Simulation summary

## Ti₃RuRh₂SiP₂ in Amm2, spin-orbit: if heavy
linear response in r²SCAN results
λ: 0.54

## Y₃CO in C2/m, spin-orbit: if heavy
linear response in r²SCAN results
λ: 0.28

## ScMo₂C₃ in P6₃/mmc, spin-orbit: if heavy
linear response in r²SCAN results
λ: 0.65

## V3AlC2 in P63/mmc
linear response in r²SCAN results
λ: 0.27

## Mo₂TcC in R3̄m, spin-orbit: if heavy
linear response in r²SCAN results
λ: 1.39

## Nb₃VB₈ in P6/mmm, spin-orbit: if heavy
linear response in r²SCAN results
λ: 0.70

## Pd12P2H5 in Pmm2, spin-orbit: if heavy
linear response in r²SCAN results
λ: 0.60

## C14 Laves phase ScTc₂ in P6₃/mmc
linear response in r²SCAN results
λ: 1.70

## Ru2BeSi in Fm-3m, spin-orbit: if heavy
linear response in r²SCAN results
λ: 0.45

## scandium monosulfide (ScS) in P6₃/mmc
linear response in r²SCAN results
λ: 0.30
measured: ScS (rocksalt, Fm-3m): electron–phonon coupling constant 0.61 (ceramic, by McMillan's formula, specific heat with McMillan formula)

## Zr8ON7 in Fm-3m
linear response in r²SCAN results
λ: 0.81

## SrBi₃ in Pm3̄m
linear response in r²SCAN results
λ: 1.38